Simulation summary

We ran LDA on a two-dimensional (2D) nanosheet of α-GeSe (#62) (4 layers) and found that its CBM depth below vacuum is 4.06 eV. In the lab, GeSe (Pnma) shows an electron affinity of 4.27 eV (ionisation energy less the band gap).

We ran PBE+D3(BJ) on a two-dimensional (2D) nanosheet of CdCl2-type NiI$_2$ (2 layers) (remark: not the ground state) and found that its CBM depth below vacuum is 4.96 eV.

When the (11$\bar{2}$0) surface plane of ZnInAlO$_4$ (#160) (8.2 Å film) is calculated with PBE+D3(BJ), the CBM depth below vacuum is 4.42 eV.

We ran GGA-PBE on the (10$\bar{1}$0) surface plane of PbZnSSe (#186) (10.2 Å film) and found that its CBM depth below vacuum is 3.98 eV.

When the (10$\bar{1}$0) surface plane of Zn$_2$SSe (#186) (10.3 Å film) is calculated with PBEsol+D3(BJ), the CBM depth below vacuum is 4.09 eV.

When a (0001) film of Ga2O3 (about 9 Å thick, with Y for the outermost Ga) is calculated with GGA-PBEsol, the CBM depth below vacuum is 1.05 eV.

When a two-dimensional (2D) nanosheet of BN (#187) (1 layer) is calculated with PBE0@PBE, the CBM depth below vacuum is 0.68 eV. Experiment gives BN (cubic, F-43m) an electron affinity of -0.3 eV.

We ran GGA-PBE on the (010) surface plane of Al$_4$P$_3$As (#8) (9.8 Å film) and found that its CBM depth below vacuum is 4.62 eV.

We ran RPBE on the (100) surface plane of Ge$_5$C (#44) (3.8 Å film) and found that its CBM depth below vacuum is 3.84 eV.

When the (11$\bar{2}$0) surface plane of In$_3$PAs$_2$ (#156) (4.3 Å film) is calculated with AM05, the CBM depth below vacuum is 3.38 eV.

We ran LDA on a sheet of AuHO2 (Pmn21) (3 layers) (remark: doubtful) and found that its CBM depth below vacuum is 5.93 eV.

We ran GGA-PBEsol on a sheet of Si3H (with F for the outermost H) and found that its CBM depth below vacuum is 5.82 eV.

When the (11-20) surface of InAl2P2As (P3m1) (6.0 Å film) is calculated with HSE06@PBE, the CBM depth below vacuum is 4.72 eV.

When the (010) surface plane of Cu$_2$ClBr (#26) (19.9 Å film) is calculated with GGA-PBEsol, the CBM depth below vacuum is 4.25 eV.

We ran r²SCAN on the (001) surface plane of SnGeO$_4$ (#14) (10.2 Å film) and found that its CBM depth below vacuum is 6.10 eV.

We ran r²SCAN on a two-dimensional (2D) nanosheet of BiI$_3$ and found that its CBM depth below vacuum is 3.89 eV.

We ran GGA-PBE on the (10$\bar{1}$0) surface plane of wurtzite ZnTe (#186) (15.1 Å film) and found that its CBM depth below vacuum is 3.74 eV. When ZnTe (F-43m) is measured, the electron affinity is 3.5 eV (300 K).

When the (11-20) surface of In4AlP5 (R3m) (8.2 Å film) is calculated with LAK, the CBM depth below vacuum is 3.84 eV.

We ran GGA-PBE on the (11$\bar{2}$0) surface plane of GaAl$_3$N$_4$ (#156) (7.9 Å film) and found that its CBM depth below vacuum is 3.33 eV.

When a sheet of WSSe (Cm) (2 layers) is calculated with r2SCAN+D3(BJ) (remark: doubtful), the CBM depth below vacuum is 3.69 eV.

We ran GGA-PBE on the (001) surface plane of pyrite-type ZnS$_2$ (12.0 Å film) and found that its CBM depth below vacuum is 3.78 eV.

We ran HSE06@PBE on the (11-20) surface of ZnSiN2 (R3m) (9.2 Å film) and found that its CBM depth below vacuum is 3.95 eV.

When the (11-20) surface of ferroelectric LiTaO3 (R3c) (10.4 Å film) is calculated with r2SCAN+rVV10, the CBM depth below vacuum is 3.25 eV.

We ran r²SCAN on the (100) surface of MgZn4O5 (C2/m) (17.4 Å film) and found that its CBM depth below vacuum is 4.69 eV. Experiment gives Zn0.8Mg0.2O (P63mc) an electron affinity of 3.7 eV (film, UPS and UV-vis Tauc gap).

When the (110) surface plane of NbNO (#109) (5.6 Å film) is calculated with GGA-PBEsol, the CBM depth below vacuum is 4.58 eV.

When the (100) surface of B3As2Sb (Imm2) (6.9 Å film) is calculated with HSE06@PBE, the CBM depth below vacuum is 4.30 eV.

When the (010) surface plane of AlBN$_2$ (#26) (15.0 Å film) is calculated with PW91, the CBM depth below vacuum is 3.21 eV.

When the (010) surface of Li2PdO2 (Immm) (7.6 Å film) is calculated with GGA-PBE, the CBM depth below vacuum is 3.17 eV.

When the (11$\bar{2}$0) surface plane of TiSiC$_2$ (#160) (9.5 Å film) is calculated with LDA, the CBM depth below vacuum is 3.50 eV.

We ran r²SCAN on the (11-20) surface of ilmenite CdSnO3 (R-3) (5.5 Å film) and found that its CBM depth below vacuum is 5.04 eV.

When a sheet of H5As3O10 (P-1) (1 layer) is calculated with WC, the CBM depth below vacuum is 4.37 eV.

We ran HSE on the (110) surface of rock-salt KCl (Fm-3m) (11.3 Å film) and found that its CBM depth below vacuum is 1.25 eV. In experiments on KCl (Fm-3m), the electron affinity is 0.4 eV.